First-principles data

Formula; Space group; Theory; Remark; Result; measured
rhombohedral EuCO3 (europium(II) carbonate); R32, rhombohedral; r2SCAN+rVV10; -; theoretical Eg^dir 0.71 eV; -
cubic Rb3Bi; -; DFT-HSE06; -; theoretical Eg^dir 0.77 eV; -
wurtzite manganese(II) oxide; -; DFT-HSE06; -; theoretical Eg^dir 1.99 eV; -
orthorhombic AcTaO4; Cmc21, orthorhombic; DFT-r2SCAN; -; theoretical Eg^dir 3.81 eV; -
double perovskite Ba2MnMoO6; Fm-3m, cubic; r2SCAN+U; -; theoretical Eg^dir 1.53 eV; -
orthorhombic Cs2O (caesium oxide); Pnnm, orthorhombic; DFT-HSE06; -; theoretical Eg^dir 2.52 eV; Cs2O (R-3m): smallest direct gap = 2.2 eV (powder, 4.2 K, optical absorption)
trigonal Al3AsO6; P-3, trigonal; DFT-HSE06; -; theoretical Eg^dir 6.01 eV; -
tetragonal MoO (molybdenum monoxide); P42/mmc, tetragonal; r2SCAN+U; -; theoretical Eg^dir 0.67 eV; -
PdAu2O4; I41/a; DFT-HSE06; -; theoretical Eg^dir 1.86 eV; -
tetragonal CsLaF4; P4/mmm, tetragonal; r2SCANh; -; "theoretical Eg^dir 7.71 eV; density 4.90 g/cm^3; E_hull (compound itself excluded from the hull) 24 meV/atom"; -
orthorhombic TlSc2F7; Cmmm, orthorhombic; DFT-HSE06; -; theoretical Eg^dir 6.44 eV; -
orthorhombic Fe2OsAs6; Pnnm, orthorhombic; DFT-HSE06; -; theoretical Eg^dir 1.52 eV; -
monoclinic LaMoBO6; P21, monoclinic; DFT-HSE06; -; theoretical Eg^dir 5.29 eV; -
orthorhombic Cs3SrAlSn3; Cmc21, orthorhombic; DFT-HSE06; -; theoretical Eg^dir 1.24 eV; -
K3Au3Sb2; R-3m; DFT-HSE06; -; theoretical Eg^dir 1.42 eV; -
HgAl2Te4; C2/m; DFT-HSE06; -; theoretical Eg^dir 2.01 eV; -
BaSrThO4; Cmc21; DFT-HSE06; -; theoretical Eg^dir 4.58 eV; -
TlBiS2; R-3m; HSE06+D3; -; "theoretical Eg^dir 0.74 eV; density 7.67 g/cm^3"; band gap = 0.4 eV
tetragonal GeF2 (germanium difluoride); P41212, tetragonal; DFT-HSE06; -; theoretical Eg^dir 5.61 eV; -
rhombohedral NaBe2(BO3)Cl2; R32, rhombohedral; DFT-HSE06; -; theoretical Eg^dir 7.10 eV; -
tetragonal Sr2CrOsO6; P4/mcc, tetragonal; r2SCANh; -; "theoretical Eg^dir 2.03 eV; density 7.20 g/cm^3"; -
triclinic NaAgZr2F11; P-1, triclinic; DFT-r2SCAN; -; theoretical Eg^dir 1.23 eV; -
orthorhombic RbNd2CuS4; Cmcm, orthorhombic; DFT-HSE06; 4f levels left out; theoretical Eg^dir 1.87 eV; -
cubic K2CuRhCl6; Fm-3m, cubic; DFT-HSE06; -; theoretical Eg^dir 2.06 eV; -
monoclinic Fe4(PO4)3(OH)3; C2/c, monoclinic; r2SCAN+U; -; theoretical Eg^dir 2.63 eV; -
GeS2; Fdd2; HSEsol; -; "theoretical Eg^dir 3.65 eV; density 2.76 g/cm^3; E_hull (compound itself excluded from the hull) -114 meV/atom"; density = 3.01 g/cm³ (orthorhombic, 298 K)
AgPdBr5; P-1; DFT-HSE06; -; theoretical Eg^dir 0.71 eV; -
tetragonal BeMnF4; I41/a, tetragonal; DFT-r2SCAN; -; theoretical Eg^dir 4.87 eV; -
monoclinic Cs2CeCl4F2; C2/m, monoclinic; DFT-HSE06; -; theoretical Eg^dir 3.41 eV; -
orthorhombic CsNiPdF5; Imma, orthorhombic; r2SCAN+U; -; theoretical Eg^dir 1.21 eV; -
trigonal LiMgN (lithium magnesium nitride); P3m1, trigonal; DFT-HSE06; -; theoretical Eg^dir 3.29 eV; LiMgN (alloy, Fm-3m): band gap = 3.2 eV (photoacoustic spectroscopy)
triclinic Hg7Ga11Ge7P25; P1, triclinic; DFT-HSE06; -; theoretical Eg^dir 1.55 eV; -